Calculated properties

- Nb3V3Sn2 (R32): DFT-PBE net spin moment 0.00 Bohr magnetons per atom
- Cs2LiLaSb2 (Ibam): DFT (r2SCAN) formation energy -0.87 eV/atom
- cubic perovskite thallium manganese chloride: DFT (r2SCAN) shear modulus 19 GPa, Young's modulus E 50 GPa
- Rb3Bi2Br9 (R3): r²SCAN+rVV10 crystallographic density Dx 4.21 g/cc, decomposition energy (negative if stable) 54 meV per atom, cohesive energy 2.81 eV/atom; vs measured: Rb3Bi2Br9 (phase not stated): density = 4.51 g/cm³ (single crystal)
- GaAlO3 (#194): hybrid DFT (HSE06) calculated band gap 5.10 eV; vs measured: GaAlO3 (alloy, R-3c): band gap = 6.45 eV (film, XPS energy-loss onset)
- fcc erbium dihydride: DFT-PBE formation energy -0.69 eV/atom; vs measured: formation enthalpy = -220.1 kJ/mol
- NaRuTeO6 (#13): r²SCAN+rVV10 cell volume per atom 12.7 Å^3/atom
- BaMgCdAs2 (#119): r²SCAN+rVV10 crystallographic density Dx 5.47 g/cc, cohesive energy 3.24 eV/atom
- NaTa2Se6 (#12): DFT (r2SCAN) crystallographic density Dx 6.32 g/cc, cohesive energy 4.44 eV/atom, DOS at EF 0.17 per eV per atom
- Na2TiO3 (Cmc21): DFT (r2SCAN) cell volume per atom 14.4 Å^3/atom
- strontium nitride chloride (#166): r²SCAN+rVV10 formation energy -1.75 eV/atom
- potassium tetrachlorocobaltate (#11): r²SCAN+U (remark: the magnetic order is undecided) largest atomic magnetic moment 2.58 Bohr magnetons, saturation magnetization 0.00 T, energy of the lowest non-ferromagnetic order relative to the ferromagnetic state 0.0 meV per magnetic atom
- TiNbN3 (Cmcm): DFT (r2SCAN) cell volume per atom 9.9 Å^3/atom
- manganese tetrafluoride (#2): r²SCAN+U formation energy -2.39 eV/atom; vs measured: MnF4 (phase not stated): formation enthalpy = -1108 kJ/mol (298 K)
- Mg2CoWO6 (R3): r²SCAN+U calculated band gap 2.62 eV
- Ti2CoIr (Fm-3m), no spin: DFT (r2SCAN) cell volume per atom 14.0 Å^3/atom